First-principles data

Formula  Symmetry  Case  Theory  Average volume per atom [Å^3/atom]  experiment
Cu6Si2N  Fm-3m  -  r2SCAN-L  12.0  -
S3Sb6Se2Te4  Cm, monoclinic  pressurized to 3 GPa  rVV10  28.2  -
Al3B4N7  R3m, rhombohedral  pressurized to 5 GPa  r²SCAN  7.7  -
Ti6ZnSn2  P-62m  -  GGA-PBEsol  17.6  -
Co3Ga2V  Cmmm, orthorhombic  -  r2SCAN+rVV10  11.6  -
CoRuW6  Pm-3, cubic  -  GGA-PBEsol  14.8  -
PbSn3Te4  Pm-3m, cubic  -  r2SCAN+rVV10  32.3  -
wolframite indium niobate  -  -  r2SCAN+D3(BJ)-ATM  12.0  volume = 11.96 Å³/atom (diffraction)
indium(III) antimonide-I  -  -  GGA-PBEsol  34.6  volume = 33.98 Å³/atom (diffraction)
AlGaGe2O8Sr  P3, trigonal  -  GGA-PBEsol  14.9  -
Bi2PdPt2  R-3m, rhombohedral  -  GGA-PBEsol  20.9  -
Ga2Ir2MgY  P-3m1, trigonal  (0001) biaxial strain, ε = +2%  GGA-PBEsol  17.6  -